bismuth ruthenium aluminum oxide (Bi2RuAlO6) (space group P4/mmm) | optB88-vdW (remark: doubtful: it includes the strain energy of another functional's geometry) | E_form -1.7 eV/atom
In2Ga2P3Sb (space group Amm2), on the lattice of In2Ga2As3Sb | hybrid DFT (HSE06) | computed band-gap energy 0.0 eV
bismuth vanadium sulfide (BiVS4) (space group P-6m2) | DFT (r2SCAN) | magnetic moment 0.2 Bohr magnetons per atom
SnGeSeTe (space group R3m), +2.25% shear strain between [0001] and [1-100] | HSE06@PBE | computed band-gap energy 0.6 eV
Bi2Sr2MgCu2O8 (space group I4/mmm) | PBE+D3 | computed band-gap energy 0.0 eV
Sn2GeSi (space group P-4m2), -0.5% biaxial strain in the (001) plane | PBE+D3(BJ) | atomic volume 28 Å³/atom
V3Fe3Co2 (space group P-4m2), +0.5% biaxial strain in the (001) plane | DFT (LDA) | DOS within ~0.2 eV of EF 1.105 states/eV per atom | spin polarisation near the Fermi level -10.45 % | largest local spin magnetic moment μ_spin 2.030 μB | E_strained − E_unstrained 0.439 meV/atom | average of the two in-plane principal stresses (tension taken as positive) 1.431 GPa
K2Te3 (space group Pnma), +3.6% shear strain between [010] and [001] | PBE0 | computed smallest direct gap 2.266 eV
hafnium tin oxide (HfSnO4) (space group I4_1/a) | PW91 | atomic volume 12 Å³/atom
titanium zirconium carbide (TiZrC2) (space group P4/mmm) | DFT (PBE) | C13 106.8 GPa | C33 478.9 GPa | C44 157.8 GPa | Hill-averaged Poisson ratio 0.209 | longitudinal wave speed cL in a polycrystal 8.821 km/s | transverse wave speed cT in a polycrystalline solid 5.351 km/s
InGaAlAs3 (space group P3m1) | DFT (PBEsol) (remark: without LO-TO splitting) | top zone-centre optical mode 358 cm-1
GeSc2SeTe3 (space group Imm2), -2.4% biaxial strain in the (001) plane | SevenNet-l3i5 (machine-learned potential) | atomic volume 27 Å³/atom
CaBe2CS (space group P3m1), +3.6% biaxial strain in the (0001) plane | SevenNet-l3i5 (machine-learned potential) (remark: without LO-TO splitting) | top zone-centre optical mode 837 cm-1
indium gallium aluminum arsenide (In2GaAlAs4) (space group Cm) | DFT (PBE) | E_form -0.3 eV/atom
TiTaS2Te2, 2D sheet, on the lattice of HfTaS2Te2 | DFT (PBE) | DOS within ~0.2 eV of EF 0.631 states/eV per atom
indium gallium nitride (InGaN2) (space group P-4m2), -2% biaxial strain in the (001) plane | GFN1-xTB (tight binding) (remark: without LO-TO splitting) | top zone-centre optical mode 450 cm-1
CdHgSe2 (space group P3m1) | MACE-MPA-0 (machine-learned potential) | atomic volume 31 Å³/atom
indium telluride (In4Te) (space group P-42_1c) | DFT (PBE) (remark: doubtful: it includes the strain energy of another functional's geometry) | E_form 0.0 eV/atom
potassium zinc bismuth arsenide (K4ZnBiAs) (space group R3m), -1% biaxial strain in the (10-10) plane | PET-OMAD-S (machine-learned potential) | softest optical mode frequency at q = 0 (negative if unstable) 18.40 cm-1
hexagonal tungsten silicide | DFT (r2SCAN) | atomic volume 13 Å³/atom [experiment: WSi2 (I4/mmm): volume = 13.48 Å³/atom (diffraction)]
KGaSiO4 (space group P6_3) | DFT (PBEsol) | electron effective mass m* 0.46 m_0
titanium vanadium oxide (TiVO4) (space group P-42_1m) | DFT (PBEsol) | atomic volume 10 Å³/atom
Zn2STe (space group P3m1), +1.12% shear strain between [1-100] and [11-20] | DFT (LDA) | computed smallest direct gap 0.362 eV
TiCo (space group Pm-3m) | DFT (r2SCAN) | DOS within ~0.2 eV of EF 0.616 states/eV per atom | Fermi-surface average of vF 4.107 10⁵ m/s | spin polarisation near the Fermi level 65.82 % | largest local spin magnetic moment μ_spin 1.379 μB
ZnHgSSe (space group R3m) | Stillinger-Weber (force field) | isotropic shear modulus μ (Hill approximation) 28.27 GPa | Young's modulus E in the Hill approximation 74.82 GPa | C11 110.9 GPa | C12 51.21 GPa | C13 48.58 GPa | C33 117.2 GPa
wurtzite gallium mononitride, -1.5% biaxial strain in the (11-20) plane | DFT (PBEsol) | atomic volume 11 Å³/atom [experiment: unstrained GaN (P63mc): volume = 11.52 Å³/atom (diffraction)]
zinc-blende gallium bismide (space group F-43m), -3% biaxial strain in the (110) plane, other dimensions held | RPBE (remark: without LO-TO splitting) | top zone-centre optical mode 182 cm-1
4H-metallic silver (space group P6_3/mmc), +0.75% uniaxial strain along [1-100] | SCC-DFTB (tight binding) | softest optical mode frequency at q = 0 (negative if unstable) 31.70 cm-1
bismuth aluminum oxide (Bi2Al4O9) (space group Pbam) | DFT (PBE) (remark: doubtful) | orientationally averaged effective hole mass (harmonic average) 2.124 m_0
germanium oxide (space group P6_3/mmc) | DFT (PBE) | electron effective mass m* 0.31 m_0
Sr2Ga3Al5 intermetallic (space group P2) | PET-OMat-S (machine-learned potential) | E_form -0.3 eV/atom
yttrium monoaluminate (space group Imma), +1% biaxial strain in the (001) plane | DFT (PBEsol) | E_strained − E_unstrained 2.161 meV/atom | average of the two in-plane principal stresses (tension taken as positive) 3.518 GPa